Q: What does HSE06@PBE give for the (100) surface of α-PbO2-type GeO2 (Pbcn) (8.6 Å film)?
A: The calculated band gap E_g is 3.59 eV.
When bulk GeO2 (rutile, P42/mnm) is measured, the band gap is 4.6 eV.

Q: What does HSE06@PBE give for Zn7HgSe8 (Pm)?
A: The calculated band gap E_g is 1.54 eV.

Task: estimate the PBEsol result for the (11-20) Al5P3As2 surface (R3m) (7.9-Å-thick slab).
Answer: calculated band gap E_g 1.17 eV

Q: What does WC give for the (010) AgAuPt2 surface (C2/m) (8.4-Å-thick slab)?
A: The calculated band gap E_g is 0.00 eV.

Task: estimate the PBE0@PBE result for Sb2Se2Te (R3m) (remark: doubtful: the step to a band edge, which was taken from another method's bands, may not hold here).
Answer: calculated band gap E_g 0.61 eV

Task: estimate the PBEsol result for sodium auride (NaAu) (Pm-3m).
Answer: calculated band gap E_g 0.00 eV

Task: estimate the PBEsol result for the (11-20) ZnMgO2 surface (R3m) (6.5-Å-thick slab).
Answer: calculated band gap E_g 2.05 eV
In experiments on Mg0.5Zn0.5O (alloy), the band gap is 4.5 eV (film, metastable solid solution).

Task: estimate the r²SCAN result for the (100) V2Ti2CN surface (C2/m) (6.8-Å-thick slab).
Answer: calculated band gap E_g 0.00 eV

Task: estimate the r²SCAN result for ZrTaIr2Si2 (Pmn21).
Answer: calculated band gap E_g 0.00 eV

Task: estimate the r²SCAN result for the (11-20) SnCdSb2 surface (R3m) (6.9-Å-thick slab).
Answer: calculated band gap E_g 0.00 eV

Q: What does HSE06 give for the (111) surface of vacancy-ordered double perovskite Cs2TeCl6 (Fm-3m) (6.2 Å film)?
A: The calculated band gap E_g is 3.71 eV.
In the lab, bulk Cs2TeCl6 (Fm-3m) shows an optical gap of 2.51 eV (powder, optical absorption edge).

Q: What does HSE03 give for InGaAlP3 (P3m1)?
A: The calculated band gap E_g is 1.82 eV.

Task: estimate the HSE06 result for TiHfPbCaO6 (Pm).
Answer: calculated band gap E_g 4.30 eV

Q: What does MS2 give for a (100)-cut slab of zirconia (ZrO2) (thickness ≈ 8 Å, S substituted for the outermost O)?
A: The calculated band gap E_g is 1.70 eV.

Q: What does PBEsol give for PtFeLaSi2 (I-4m2)?
A: The calculated band gap E_g is 0.00 eV.

Q: What does PBEsol give for an ultrathin sheet of SnTaS4 (P2/m) (1 layer thick)?
A: The calculated band gap E_g is 0.00 eV.

Task: estimate the HSE06@PBE result for an ultrathin sheet of Janus SnSSe (layer count 3).
Answer: calculated band gap E_g 1.27 eV
Experimentally, SnSSe (alloy, P-3m1) has a band gap of 1.59 eV (nanostructure, diffuse reflectance).

Task: estimate the r²SCAN result for an ultrathin sheet of CdI2-type hafnium disulfide (layer count 2).
Answer: calculated band gap E_g 1.48 eV
Measurements on bulk HfS2 (1T octahedral layered, P-3m1) find a band gap of 1.96 eV.

Q: What does TPSS give for ZrVTe3S5 (P1)?
A: The calculated band gap E_g is 0.00 eV.

Q: What does GLLB-SC give for wurtzite boron nitride?
A: The calculated band gap E_g is 7.73 eV.
In experiments on BN (hexagonal, P63/mmc), the band gap is 6.4 eV (approximate).

Q: What does LDA give for an ultrathin sheet of Sb4S3Se3 (P2/m) (layer count 2)?
A: The calculated band gap E_g is 0.31 eV.
Experiment gives Sb4S3Se3 (alloy, Pnma) a band gap of 1.33 eV (nanostructure, optical absorption).

Q: What does HSEsol give for a (001) slab of hafnium titanate (HfTiO4) (P2/c) (10.3-Å-thick slab)?
A: The calculated band gap E_g is 3.76 eV.
In the lab, HfTiO4 (orthorhombic, Pbcn) shows an optical gap of 3.42 eV (film, annealed, indirect allowed transition, XPS Hf:Ti 0.38:0.62, optical absorption).

Task: estimate the PBE+D3(BJ) result for zinc metagermanate (ZnGeO3) (C2/c).
Answer: calculated band gap E_g 2.21 eV

Task: estimate the PBEsol+D3 result for rutile magnesium fluoride.
Answer: calculated band gap E_g 6.71 eV
Experimentally, it has a band gap of 12.2 eV.